formula	space group	case	measured	functional	remark	result
ordered Mg$_{0.2}$Zn$_{0.8}$S$_{0.6}$Se$_{0.4}$	I-4m2	-	-	DD-r2SCANH	-	calculated minimum vertical band gap 3.663 eV
Li$_2$CdPbO$_4$	Imma	ordering with Imma symmetry, 62% of pairs unlike	-	MS0	doubtful: it includes the strain energy of another functional's geometry	relative energy E$_{rel}$ (reference: P2/m ordering) 94.40 meV atom⁻¹
K2CdGeO4	I-4	-	-	PBEsol	doubtful	harmonic mean of the directional hole effective masses 5.197 m_0
BP	P6$_3$/mmc	ε$_{biax}$ = -1.5% in the (0001) plane	unstrained BP (F-43m): volume 11.77 Å³/atom (diffraction)	rev-vdW-DF2	-	volume per atom 16.7 Å^3/atom
Cd$_3$Sn$_2$Se$_3$TeS	Cm	-	-	PBEsol	-	electron effective mass m* 0.41 m_0
MoTi$_4$N$_5$	I4/mmm	in the HfTi$_4$N$_5$ lattice	-	PBEsol	-	C$_{33}$ 549.6 GPa; C$_{44}$ 115.0 GPa; Hill-averaged Poisson ratio 0.258; longitudinal acoustic velocity (polycrystalline average) 8.747 km/s; speed of sound (shear waves, polycrystal) 4.998 km/s; θ$_D$^el 772.6 K
PuAl2	P6/mmm	-	-	SevenNet-l3i5 (machine-learned potential)	not the ground state	C$_{44}$ 91.15 GPa; Hill-averaged Poisson ratio 0.296; longitudinal acoustic velocity (polycrystalline average) 6.503 km/s; speed of sound (shear waves, polycrystal) 3.499 km/s; θ$_D$^el 422.8 K
MnCo$_4$Pd	P3m1	-	-	LDA	-	electronic density of states near the Fermi level (within about 0.2 eV) 1.143 states/eV per atom; spin polarisation in the vicinity of the Fermi level -13.68 %; maximum spin magnetic moment on a single atom 1.714 μ_B
AlS$_2$	P-1	-	-	r2SCAN+D3(BJ)	-	Voigt–Reuss–Hill shear modulus 14.70 GPa; Hill-averaged Young's modulus 36.50 GPa; Hill-averaged Poisson ratio 0.242
TaTiSn$_2$Se$_8$	C2/m	-	-	r2SCAN	-	calculated electronic band gap 0.00 eV
Li$_2$SnBr$_6$	P-31m	-	-	RS-DDH	-	calculated minimum vertical band gap 3.474 eV
NbW2S8	P-3m1	-	-	MS1	-	electronic density of states near the Fermi level (within about 0.4 eV) 0.342 states/eV per atom
InB$_2$	P6/mmm	-	-	WC	-	formation energy from the elements 0.52 eV per atom
BaBiSe2F	P4/nmm	+1.5% uniaxial strain along [110], other dimensions held	-	GLLB-SC	-	calculated minimum vertical band gap 1.470 eV
TaTi$_2$Cr$_4$Mo	Pmmm	-	-	HSE06	-	calculated electronic band gap 0.00 eV
ZrW$_2$TaSi$_4$	C2/m	-	-	vdW-DF-cx	-	electronic density of states near the Fermi level (within about 0.2 eV) 0.585 states/eV per atom
Sn$_2$TiO$_4$	P4$_2$/mbc	-	optical gap 1.5 eV (roughly, the onset of the photovoltage, at an unstated temperature, by surface photovoltage spectroscopy, on a powder)	optPBE-vdW	-	calculated electronic band gap 1.08 eV
AlZrSc$_5$Sn	Amm2	in the MgZrSc$_5$Sn lattice	-	r2SCAN	-	calculated electronic band gap 0.00 eV
C$_{20}$H$_{14}$N$_2$O$_8$	P-1	under 8 GPa	-	r2SCAN+D3(BJ)	without LO-TO splitting	highest optical phonon frequency at Γ 3296 cm⁻¹
Fe4Ti3Si	Im-3m	at 5 GPa	-	PET-OMat-S (machine-learned potential)	-	volume per atom 11.9 Å^3/atom
RbTaF$_6$	R-3m	-	-	PBEsol	doubtful	electron effective mass m* 6.19 m_0
MgZrTe$_2$	P6$_3$/mmc	-	-	r2SCAN	-	harmonic mean of the directional hole effective masses 0.684 m_0; Voigt–Reuss–Hill shear modulus 37.62 GPa; Hill-averaged Young's modulus 95.45 GPa; C$_{11}$ 105.2 GPa; C$_{12}$ 40.03 GPa
InN	-	+3.38% [1-100]/[11-20] shear strain	-	PET-OMat-S (machine-learned potential)	-	energy relative to the unstrained structure 3.238 meV atom⁻¹; shearing stress (τ) 1.899 GPa
NbAs$_2$	C2/m	-3% biaxial (100) strain at constant perpendicular cell length	unstrained NbAs2 (C2/m): band gap 0 eV (a metal, no gap)	HSE06	-	calculated electronic band gap 0.00 eV